With r2SCAN meta-GGA, we obtain for Fe6ReGe6 [P6/mmm, hexagonal] a density of states N(E) averaged over approximately EF ± 0.4 eV of 0.463 states/eV per atom, an electron spin polarization in an energy window around EF of -28.67 % and a largest atomic spin magnetic moment of 2.463 Bohr magnetons.
With GGA-PBEsol, we obtain for gamma′-tetracobalt nitride a density of states N(E) averaged over approximately EF ± 0.2 eV of 1.348 states/eV per atom, an electron spin polarization in an energy window around EF of -78.79 % and a largest atomic spin magnetic moment of 1.899 Bohr magnetons. Experimentally, Co4N (Pm-3m) has an ordered moment of 1.43 μB (film, for Co, 300 K, XMCD).
Calculations on dipotassium disulfide (KS) [P6_3/mmc, hexagonal] (initialized in the NiAs-type phase) with optB88-vdW yield a volume per atom of 28.5 Å³ per atom.
With GAM, we obtain for Al2In4PAs5 [P3m1, trigonal] a polycrystalline shear modulus in the Voigt-Reuss-Hill approximation of 30.49 GPa, a Young's modulus E in the Hill approximation of 75.60 GPa, an elastic constant C11 of 92.68 GPa, an elastic constant C12 of 30.99 GPa, an elastic constant C13 of 19.96 GPa and an elastic constant C33 of 108.5 GPa.